Calculated properties

With LDA+U, we obtain for cesium lithium zinc fluoride (CsLiZnF4) (No. 123) a calculated energy band gap of 4.05 eV.

With HSE06@PBE, we obtain for lanthanum bismuth aluminum oxide (LaBiAl2O6) (No. 123) a calculated energy band gap of 4.34 eV.

Calculations on Al2PAs (No. 160) with MACE-MPA-0 (machine-learned potential) yield a VRH shear modulus G of 39.01 GPa, a Young's modulus (Voigt–Reuss–Hill average) of 102.4 GPa, a single-crystal elastic constant C11 of 152.0 GPa, a single-crystal elastic constant C12 of 64.47 GPa, a single-crystal elastic constant C13 of 55.79 GPa and a single-crystal elastic constant C33 of 162.3 GPa.

Calculations on In4Ga4P5As3 (No. 8) (-0.8% strain applied along the [010] axis) with DFT-PBE yield a ΔE vs. the undeformed cell of 0.504 meV/atom and a σ_uniaxial (tensile > 0) of -0.768 GPa.

Calculations on Zn5SSe3Te (No. 44) (-1.6% equibiaxial strain in (001)) with DFT-PBE yield an atomic volume of 23.6 Å³ per atom.

With DFT-r2SCAN, we obtain for indium aluminum antimonide (In2AlSb3) (No. 44) an atomic volume of 33.2 Å³ per atom.

With DFT-PBEsol, we obtain for CoNiGeSi (No. 6) an atomic volume of 12.3 Å³ per atom.

With DFT-PBE, we obtain for intermetallic CoPt (No. 194) (remark: doubtful: it includes the strain energy of another functional's geometry) a formation energy of -0.03 eV/atom. In experiments on CoPt (P4/mmm), the formation enthalpy is -26.8 kJ/mol (ordered).

With DFT-r2SCAN, we obtain for B5P3Sb2 (No. 160) a calculated direct band gap of 1.545 eV.

Calculations on intermetallic Ru6AgNi (No. 187) with DFT-PBEsol yield an atomic volume of 13.4 Å³ per atom.

With DFT-PBE, we obtain for intermetallic CoCu2Al (No. 123) an atomic volume of 12.3 Å³ per atom.

With PBE+D3(BJ), we obtain for Ti2Pt3S2Se8 (No. 164) a formation energy of -0.70 eV/atom.

With DFT-r2SCAN, we obtain for Nb2CN (No. 6) ((100) biaxial strain, ε_∥ = -3%, ε_⊥ = 0) (remark: doubtful: the k-mesh, or the interpolation on it, may be too coarse) a shortest Nb–neighbor distance in the first coordination shell of 2.102 Å.

Calculations on Hf2NbO6 (P-3m1) with MACE-MPA-0 (machine-learned potential) yield a B_0 of 272 GPa.

Calculations on magnesium zinc oxide (MgZnO2) (No. 160) with rigid-ion Morse (force field) yield a B_0 of 135 GPa.

With PET-OMat-S (machine-learned potential), we obtain for iridium nickel silicide (IrNi3Si2) (No. 164) (remark: without LO-TO splitting) an ω_max(Γ) of 383 cm-1.

With DFT-PBEsol, we obtain for Mg4TeSe3 (P-43m) a frequency of the lowest Γ-point optical mode (negative values denote imaginary frequencies) of 64.56 cm-1, a mean electronic dielectric constant ε_∞ of 5.002, an orientationally averaged refractive index in the long-wavelength limit of 2.236 and a Δn (n_e − n_o) of 0.000.

With PET-OMat-S (machine-learned potential), we obtain for As2Sb2S3Te3 (No. 8) (remark: doubtful: it relaxed to a cell whose proportions differ from the given one's by over 8%) an atomic volume of 30.5 Å³ per atom.

With PW91, we obtain for NbSnSe2Te2 (No. 187) (under 3 GPa pressure) a density of states within about 0.2 eV of the Fermi energy of 0.509 states/eV per atom.

With DFT-r2SCAN, we obtain for monoclinic AgSbS2 (No. 15) a conduction-band effective mass of 0.61 m₀.

Calculations on BaSrHfZrO6 (No. 10) (under 8 GPa pressure) with SCAN yield a calculated direct band gap of 4.109 eV.

With DFT-PBEsol, we obtain for HfZrSi2O8 (No. 119) (+4.5% equibiaxial strain in (001)) (remark: doubtful) a ΔE vs. the undeformed cell of 45.22 meV/atom.

Calculations on a 2D sheet of GeS with DFT-r2SCAN yield an ionization energy of 4.74 eV.

With PET-OMat-S (machine-learned potential), we obtain for InGa2As2Sb (No. 119) (+3.6% [110]/[001] shear strain) a frequency of the lowest Γ-point optical mode (negative values denote imaginary frequencies) of 53.99 cm-1.

With DFT-r2SCAN, we obtain for half-Heusler MgCuSb (F-43m) an atomic volume of 19.7 Å³ per atom. In the lab, it shows a volume of 19.55 Å³/atom (diffraction).

Calculations on YLuSi2O7 (No. 5) with SevenNet-0 (machine-learned potential) yield a frequency of the lowest Γ-point optical mode (negative values denote imaginary frequencies) of 97.79 cm-1.

Calculations on Ge3Si3N8 (Pm) (-0.75% uniaxial strain along [100]) with PET-OMAD-S+D3(BJ) (machine-learned potential) yield an atomic volume of 11.2 Å³ per atom.

With DFT-PBEsol, we obtain for a sheet of Zr2VWSe8 (+2.4% biaxial strain in its plane) (remark: not the ground state) a density of states within about 0.2 eV of the Fermi energy of 0.616 states/eV per atom, a degree of spin polarisation around E_F of 36.70 %, a largest local spin magnetic moment μ_spin of 1.295 μ_B, a ΔE vs. the undeformed cell of 9.712 meV/atom and a mean in-plane 2D stress (positive = tensile) of 1.697 N/m.

With DFT-PBE, we obtain for intermetallic ScFe3Mn3Sn6 (No. 183) (-0.75% equibiaxial strain in (0001)) an atomic volume of 17.2 Å³ per atom.

With DFT (LDA), we obtain for B2 RuAl (under 4 GPa pressure) a density of states within about 0.2 eV of the Fermi energy of 0.749 states/eV per atom and a mean Fermi speed of 5.832 10⁵ m/s.

Calculations on bismuth phosphide (BiP) (No. 187) with MACE-MPA-0 (machine-learned potential) yield a ΔE relative to R3m of 137.7 meV/atom.

With PET-OMat-S+D3(BJ) (machine-learned potential), we obtain for Ge5SiN8 (No. 166) a frequency of the lowest Γ-point optical mode (negative values denote imaginary frequencies) of 150.6 cm-1.